ZrHf₂GeO₈ in I-42m, No. 121 by HSE06 → computed largest spacing between adjacent energy levels near the Fermi level 6.032 eV, computed gap between the highest occupied and lowest unoccupied levels 6.032 eV
ordered CdS₀.₃₇₅Se₀.₆₂₅ in P3m1, No. 156, antimony substitutional on selenium (SbSe) (site 2 of 5), 1 out of 15 by DD-PBE0 (remark: doubtful: differences from other cells or methods may come from unequal k-meshes, smearings or other settings) → computed largest spacing between adjacent energy levels near the Fermi level 0.542 eV
AlInPAs in I2₁2₁2₁, No. 24, cadmium substitutional on aluminum (CdAl), 1 out of 8 by HSE06 → computed largest spacing between adjacent energy levels near the Fermi level 1.602 eV, computed gap between the highest occupied and lowest unoccupied levels 0.000 eV
TiCu₃LiTe₄ in P-43m, No. 215, neutral copper vacancy (VCu), 36-atom simulation cell by r2SCAN → computed largest spacing between adjacent energy levels near the Fermi level 1.162 eV, computed gap between the highest occupied and lowest unoccupied levels 0.000 eV; vs observed: undoped TiCu3LiTe4 (P-43m): band gap = 1.34 eV (powder, diffuse reflectance)
Ge₅Si in P2/m, No. 10, boron substitutional on silicon (BSi), 1 out of 8 by HSE06 → computed largest spacing between adjacent energy levels near the Fermi level 0.811 eV, computed gap between the highest occupied and lowest unoccupied levels 0.000 eV
Pb₂CaSrTe₄ in P2/m, No. 10, neutral tellurium vacancy (VTe) (next to 1 Ca, 3 Pb and 2 Sr), 32-atom simulation cell by HISS+SOC → computed largest spacing between adjacent energy levels near the Fermi level 0.960 eV, computed gap between the highest occupied and lowest unoccupied levels 0.960 eV
LiSr4B3N6 in Im-3m, neutral B vacancy, 28-atom cell by HSE06 (remark: doubtful) → computed largest spacing between adjacent energy levels near the Fermi level 1.436 eV
Hg₃BeSe₂Te₂ in Pmm2, No. 25 by HSE06 → computed largest spacing between adjacent energy levels near the Fermi level 0.248 eV, computed gap between the highest occupied and lowest unoccupied levels 0.248 eV
ZnSnTe₂, neutral tin vacancy (VSn) in a sheet, 36-atom simulation cell by HLE16 → computed largest spacing between adjacent energy levels near the Fermi level 1.531 eV, computed gap between the highest occupied and lowest unoccupied levels 0.000 eV
β-OsP₄, silicon substitutional on phosphorus (SiP) (site 4 of 6), 1 out of 36 by HSE06 (remark: doubtful: the cell isn't fully relaxed) → computed largest spacing between adjacent energy levels near the Fermi level 1.615 eV, computed gap between the highest occupied and lowest unoccupied levels 0.000 eV; vs observed: undoped OsP4 (h, triclinic, P-1): band gap = 0.6 eV (powder, 450 to 500 K, thermal gap, twice the resistivity activation energy, resistivity vs temperature)
AsOF in Cc, No. 9, germanium substitutional on arsenic (GeAs), 1 out of 12 by HSE06 → computed largest spacing between adjacent energy levels near the Fermi level 2.551 eV, computed gap between the highest occupied and lowest unoccupied levels 2.460 eV, total magnetic moment per cell 1 Bohr magnetons
Zn₇MgS₄Se₄ in P1, No. 1 by M06-2X → computed largest spacing between adjacent energy levels near the Fermi level 5.501 eV, computed gap between the highest occupied and lowest unoccupied levels 5.501 eV
NbCsCl₆ in R-3m, No. 166, tungsten substitutional on niobium (WNb), 1 out of 4 by r2SCAN0 (remark: doubtful) → computed largest spacing between adjacent energy levels near the Fermi level 2.511 eV, computed gap between the highest occupied and lowest unoccupied levels 2.511 eV
TiZrHf₂S₈ in P1, No. 1 by HSE06+D3(BJ) → computed largest spacing between adjacent energy levels near the Fermi level 1.301 eV, computed gap between the highest occupied and lowest unoccupied levels 1.301 eV
Hg3ZnS2Se2 in Pmm2, P substituting for S (next to 4 Hg), 1 in 8 by HSE06 → computed largest spacing between adjacent energy levels near the Fermi level 0.389 eV, computed gap between the highest occupied and lowest unoccupied levels 0.000 eV
SnSr₂O₄ in Cmce, No. 64 by DD-PBE0 → computed largest spacing between adjacent energy levels near the Fermi level 5.640 eV, computed gap between the highest occupied and lowest unoccupied levels 5.640 eV; vs observed: optical gap = 4.6 eV (roughly, at an unstated temperature, by optical absorption)